DFT results

## Al2 O7 Si2, (010)-oriented slab, roughly 12 angstroms thick, using the ordered phase's crystallographic axes
HLE17 results
IP: 9.4 eV

## Be3 N2, (10-10)-oriented slab, approximately 7 Å thick, with Mg on the outermost Be sites
HISS results
IP: 3.9 eV

## Cd1 Sb2 Sn1, (110)-oriented slab, approximately 14 Å thick, with Bi on the outermost Sb sites
HSEsol results
IP: 4.7 eV

## LaAuZnAs2 in P3m1, (11-20) surface, 6.5 Å film
DFT-r2SCAN results
IP: 4.2 eV

## Mo2 S5 Se1 Ti1 in Cm, 2D form, 1L
HISS results
remark: doubtful: this k-mesh is coarse for a metal
IP: 6.6 eV

## Cu1 O2 Rb1 in Cmcm, (1 0 0) facet, film thickness 7.3 Å
vdW-DF3-opt2 results
IP: 3.8 eV

## SiGe in Cm, (010) surface, 7.9 Å film, hydrogen-capped
DFT (LDA) results
IP: 4.7 eV

## Se1 Sn1 in I4/m, (1 0 0) facet, film thickness 11.4 Å
DFT-HSE06 results
IP: 5.4 eV
experiment: Se1 Sn1 (orthorhombic (GeS-type, Pnma)): ionisation energy = 4.92 eV ((100) face, XPS secondary cut-off)

## half-Heusler ScNiBi, (1 1 0) facet, film thickness 8.7 Å
DFT-HSE06 results
IP: 3.8 eV

## S1 Sb6 Te8 in Cm, 2D form, 1L
MS0 results
remark: doubtful
IP: 5.2 eV

## O3 Ti1 Zn1 in Cmc21, (0 1 0) facet, film thickness 13.7 Å
DFT-HSE06 results
IP: 7.1 eV

## Bi1 Sb2 Sc1 Se6 in Cm, 2D form, 1L
SG4 results
remark: doubtful
IP: 5.2 eV

## CsBr3 in R-3m, (11-20) surface, 16.0 Å film
DFT-HSE06 results
IP: 7.0 eV

## Cs2 H2 Pd1 in Pnnm, (0 0 1) facet, film thickness 8.1 Å
DFT-HSE06 results
IP: 3.2 eV

## Cd1 Mg1 S2 in Pna21, (1 0 0) facet, film thickness 7.1 Å
DFT-HSE06 results
IP: 6.9 eV

## Bi1 Ga1 O3 in R-3, (11-20) facet, film thickness 10.3 Å
DFT-HSE06 results
IP: 6.8 eV